First-principles data

When HfNb$_{3}$Al$_{2}$C$_{2}$ [No. 156] is calculated with DFT (r2SCAN), the DOS within ~0.4 eV of E$_{F}$ is 0.329 states/eV per atom.

We ran WC on MgZnSSe (11$\bar{2}$0) [No. 156] (10.0 Å film) (remark: doubtful: it includes the strain energy of another functional's geometry) and found that its specific surface energy is 0.50 J m-2.

When rock-salt aluminum arsenide (001) [No. 225] (15.8 Å film) is calculated with DFT-PBE, the DOS within ~0.2 eV of E$_{F}$ is 0.419 states/eV per atom.

When a slab cut parallel to the (111) plane of SrBi$_{3}$ (about 12 Å thick, with Tl for the outermost Bi) is calculated with PBE+D3(BJ), the E$_{vac}$ − E$_{F}$ is 3.21 eV.

We ran DFT-PBE on a silicon dopant on a boron site (site 3 of 4) in GaAlB$_{4}$N$_{6}$ [No. 156] (25% Si) and found that its a is 2.819 Å, its cell parameter along the c axis is 14.35 Å, its ⟨d$_{NN}$⟩ (dopant site, 4-fold coordination) is 1.824 Å and its atomic volume change ΔΩ/Ω$_{0}$ is 7.657 %.

When a slab cut parallel to the (001) plane of calcium monosilicide (about 8 Å thick, with Ba for the outermost Ca) is calculated with DFT-PBE, the calculated bandgap is 0.00 eV.

We ran rev-vdW-DF2 on an indium dopant on a zinc site in Mg$_{5}$Zn$_{2}$O$_{7}$ [No. 12] (1 in 6) (remark: doubtful: it includes the strain energy of another functional's geometry) and found that its ΔE$_{sub}$ is 2.11 eV.

When BiSbI$_{6}$ [No. 146] is calculated with PBE+D3(BJ), the C$_{13}$ is 5.86 GPa, the C$_{33}$ is 18.61 GPa, the C$_{44}$ is 6.04 GPa and the Poisson's ratio (Voigt–Reuss–Hill average) is 0.254.

When CrZn$_{2}$Te$_{3}$ (010) [No. 44] (13.2 Å film) is calculated with DFT-PBE, the avg. NN distance r$_{NN}$ is 2.645 Å, the film thickness (nucleus to nucleus) is 11.46 Å and the minimum nearest-neighbour distance is 2.602 Å.

When Hf$_{3}$CoPd$_{2}$Ge$_{3}$ (010) [No. 38] (17.7 Å film) is calculated with DFT (LDA), the DOS within ~0.2 eV of E$_{F}$ is 0.535 states/eV per atom.

We ran optB86b-vdW on NbWS3Se [P3m1] (remark: doubtful) and found that its DOS within ~0.4 eV of E$_{F}$ is 0.389 states/eV per atom.

When a neutral cobalt-on-iridium antisite defect in IrCo$_{3}$ [No. 187] (36-atom cell) is calculated with DFT-PBEsol, the DOS within ~0.4 eV of E$_{F}$ is 1.138 states/eV per atom, the spin polarization around the Fermi energy is -19.27 %, the total spin moment m$_{s}$ of the cell is 46.09 Bohr magnetons and the maximum atom-resolved spin moment is 1.739 Bohr magnetons.

We ran DFT-PBEsol on a neutral phosphorus vacancy defect (next to 1 Al and 3 Ga) in Ga$_{3}$Al$_{3}$P$_{2}$As$_{4}$ [No. 156] (36-atom cell, from the pure elements) (remark: doubtful) and found that its ΔE$_{f}$ is 3.44 eV.

When Na$_{2}$TaNbO$_{6}$ [No. 146] is calculated with DFT-PBE, the incompressibility is 112 GPa.

We ran HSE06@PBE on tantala (010) [No. 59] (6.5 Å film) and found that its calculated smallest direct gap is 4.804 eV. Experimentally, bulk Ta2O5 (Amm2) has a band gap of 4.0 eV (powder, diffuse reflectance).

When ScCu2InO4 [C2/m] is calculated with MACE-MPA-0 (machine-learned potential), the incompressibility is 118 GPa.

We ran SCAN on an isolated sheet of α-germanium selenide (1 layer) (remark: doubtful) and found that its m$_{h}$* (harmonic average over directions) is 0.176 mₑ.

We ran PBE+D3(BJ) on a sheet of TiSnSe4 [C2/m] (1 layer) and found that its formation enthalpy is -0.57 eV atom⁻¹.

When a silicon dopant on a phosphorus site in B$_{2}$NP [No. 156] (1 in 9) is calculated with PET-MAD-S 1.6 (machine-learned potential), the ΔE$_{sub}$ is 2.27 eV.

When a neutral germanium-on-silicon antisite defect (next to 4 Si) in ordered Ge$_{0.25}$Si$_{0.75}$ [No. 38] (under +0.75% of biaxial strain in the (11-20) plane, 32-atom cell, Si-rich) is calculated with DFT-PBE (remark: doubtful: it includes the strain energy of another functional's geometry), the ΔE$_{f}$ is -0.08 eV.

When As substituting for Te (site 3 of 5) in Mo4Se3Te5 [Cm] (5% As) is calculated with rVV10, the a is 28.17 Å, the unit-cell parameter b is 3.507 Å, the cell parameter along the c axis is 6.070 Å, the ⟨d$_{NN}$⟩ (dopant site, 3-fold coordination) is 2.575 Å and the atomic volume change ΔΩ/Ω$_{0}$ is -1.177 %.

When a neutral niobium vacancy defect in TaNbN [No. 157] (27-atom cell) is calculated with DFT-PBEsol, the DOS within ~0.4 eV of E$_{F}$ is 0.384 states/eV per atom.

We ran MACE-MPA-0 (machine-learned potential) on a neutral copper vacancy defect in Au$_{3}$Cu [No. 221] (32-atom cell, Au-rich) and found that its ΔE$_{f}$ is 0.33 eV.

When ordered Ag$_{2}$Se$_{0.5}$Te$_{0.5}$ (010) [No. 7] (8.7 Å film) is calculated with PBEsol+D3(BJ), the EA is 4.32 eV.